{"formula": "AlAs", "sg": "Cmcm", "xc": "DFT (PBE)", "remark": "doubtful", "near-Fermi-level density of states (DOS, window half-width ≈ 0.4 eV) [states/eV per atom]": 0.381, "total energy per atom referenced to the zinc-blende (B3) structure [meV per atom]": 281.9}
{"formula": "MgZn2SeTe2", "sg": "Cm", "xc": "MACE-MPA-0 (machine-learned potential)", "enthalpy of formation [eV per atom]": -0.69}
{"formula": "AgAlO2 (silver aluminum oxide)", "sg": "P63/mmc", "case": "under biaxial strain of +0.5% in the (0001) plane", "xc": "DFT (PBEsol)", "computed bandgap [eV]": 1.58, "measured": "unstrained AgAlO2 (Pna21): band gap = 2.8 eV (powder)"}
{"formula": "Y2O2Te", "sg": "I4/mmm", "xc": "DFT (PBEsol)", "cell volume per atom [Å³ per atom]": 18.6}